Calculations on Mg2Zn2STe3 in R3m with PET-OMat-S (machine-learned potential) yield a stiffness matrix element C44 of 14.14 GPa, a polycrystalline Poisson's ratio ν (Hill average) of 0.327, an aggregate compressional wave velocity VP of 3.779 km/s, a polycrystalline transverse sound velocity of 1.915 km/s and a θD^el of 207.1 K. With MS1, we obtain for AlGa4NAs4 in R3m, rhombohedral (remark: doubtful: it includes the strain energy of another functional's geometry) an E_f of -0.27 eV/atom. With DFT-PBEsol, we obtain for K3BrI2 in Imm2, orthorhombic an E_f of -1.58 eV/atom. With HSE06+D3, we obtain for AlSeCl in Pmmn, orthorhombic (P = 1 GPa) a theoretical minimum direct energy gap of 2.276 eV. With CHGNet 0.3.0 (machine-learned potential), we obtain for BaHfV2O8 in P-3m1, trigonal (remark: without LO-TO splitting) a top zone-centre optical mode of 907 cm⁻¹. With AM05, we obtain for LaGaB2O6 in R-3 (on the lattice of YGaB2O6) a theoretical minimum direct energy gap of 5.105 eV. With DFT-PBEsol, we obtain for Sr2HfPbO6 in R3, rhombohedral (remark: doubtful) a directional harmonic mean hole mass ⟨1/mh*⟩⁻¹ of 1.309 m_0. Calculations on AlBN2 in Pmm2, orthorhombic (P = 2 GPa) with r2SCAN+rVV10 yield an electron effective mass m* of 0.48 m_0. Calculations on C40 titanium disilicide (under biaxial strain of -1% in the (10-10) plane) with HISS yield a cell volume per atom of 13.4 A^3/atom. When unstrained TiSi2 (Fddd) is measured, the volume is 14.14 Å³/atom (diffraction). Calculations on La4Y3AlO12 in P-1 (-1.2% biaxial strain in the (100) plane) with DFT-r2SCAN yield a unit-cell parameter a of 5.798 Å, a length of lattice vector b of 5.855 Å, a lattice constant c of 8.286 Å, a density ρ of 6.147 g/cm³, a mean NN distance of 2.147 Å and a d_min(Al–first shell) of 1.964 Å. Calculations on KNa2Cl3 in P-3m1, trigonal with DFT-PBEsol yield an isotropic shear modulus μ (Hill approximation) of 12.94 GPa, an isotropic Young's modulus in the Voigt–Reuss–Hill (VRH) scheme of 32.78 GPa, a stiffness matrix element C11 of 38.15 GPa, a stiffness matrix element C12 of 13.79 GPa and a stiffness matrix element C13 of 17.07 GPa. Calculations on hexagonal Ge2Bi2Te5 in P-3m1, trigonal (under biaxial strain of -1.6% in the (0001) plane) with rev-vdW-DF2 yield an electron effective mass m* of 0.14 m_0. Calculations on Cu6Ge in R-3m, rhombohedral with DFT-PBEsol yield a cell volume per atom of 11.9 A^3/atom. Calculations on C4H10Cl2N10Zn in C2/c, monoclinic (P = 4 GPa) with HISS (remark: doubtful) yield an electron effective mass m* of 8.53 m_0. With DFT-PBEsol, we obtain for CaAg2PbSSe3 in P1, triclinic (P = 1 GPa) a cell volume per atom of 23.8 A^3/atom. Calculations on C10H6O2 in P-1, triclinic with r2SCAN+D3(BJ) yield a directional harmonic mean hole mass ⟨1/mh*⟩⁻¹ of 1.631 m_0. Calculations on Zr3Mo3Ge2Si in P-62m with DFT-r2SCAN yield a mean density of states in a window of roughly ±0.2 eV centred on EF of 1.024 states/eV per atom. With SevenNet-l3i5 (machine-learned potential), we obtain for FeTe (iron telluride) in I4/m, tetragonal a stiffness matrix element C11 of 84.16 GPa, a stiffness matrix element C12 of 48.38 GPa, a stiffness matrix element C13 of 30.45 GPa, a stiffness matrix element C33 of 107.8 GPa and a stiffness matrix element C44 of 38.38 GPa. With DFT-PBEsol, we obtain for CdCN2 (cadmium cyanamide) in P6_3/mmc, hexagonal (remark: doubtful) a directional harmonic mean hole mass ⟨1/mh*⟩⁻¹ of 1.162 m_0. With DFT-HSE06, we obtain for PbCd4SSe4 in R3m, rhombohedral a theoretical minimum direct energy gap of 1.170 eV. With DFT-r2SCAN, we obtain for NbCoNiCu in Pmmm a cell volume per atom of 12.3 A^3/atom. Calculations on TaAu in P4/mmm, tetragonal with SevenNet-l3i5 (machine-learned potential) yield an E_f of -0.01 eV/atom. With HSE06+BSE, we obtain for H8N2ClF in F-43m, cubic (P = 2.5 GPa) a binding energy of the lowest Q = 0 exciton of 0.960 eV, an energy of the first bright exciton of 6.565 eV and a n_BSE(589 nm) of 1.690. Calculations on AsOF in P2_1, monoclinic (initialized in the P21 phase) with PBEsol+D3(BJ) yield a cell volume per atom of 14.6 A^3/atom. With SevenNet-0 (machine-learned potential), we obtain for LuCuP2 in P4/nmm, tetragonal a cell volume per atom of 16.1 A^3/atom. With PET-MAD-S 1.6 (machine-learned potential), we obtain for Sc3As2S in P-3m1, trigonal a lowest zone-centre optic mode frequency (negative when imaginary) of 113.7 cm⁻¹. Calculations on Bi2SSe2 in R3m, rhombohedral with DFT (LDA) yield an E_f of -0.38 eV/atom. Calculations on Pd10CdGaAs2 in Pmmm, orthorhombic with PET-OMAD-S (machine-learned potential) yield an isotropic shear modulus μ (Hill approximation) of 58.90 GPa, an isotropic Young's modulus in the Voigt–Reuss–Hill (VRH) scheme of 157.8 GPa, a polycrystalline Poisson's ratio ν (Hill average) of 0.340, an aggregate compressional wave velocity VP of 4.761 km/s, a polycrystalline transverse sound velocity of 2.346 km/s and a θD^el of 314.7 K. Calculations on NbPtS4 in P2/m, monoclinic with MS-B86bl (remark: doubtful: it includes the strain energy of another functional's geometry) yield an E_f of -0.44 eV/atom. With DFT-PBEsol, we obtain for B20 CrGe in P213 a cell volume per atom of 13.0 A^3/atom. Calculations on ordered Sn0.25Ge0.75Te in Pmmm, orthorhombic with DFT (LDA) (remark: doubtful: it includes the strain energy of another functional's geometry) yield an E_f of -0.10 eV/atom. With MS-B86bl, we obtain for Sc4PtAg3 in P4/mmm a mean density of states in a window of roughly ±0.2 eV centred on EF of 0.678 states/eV per atom.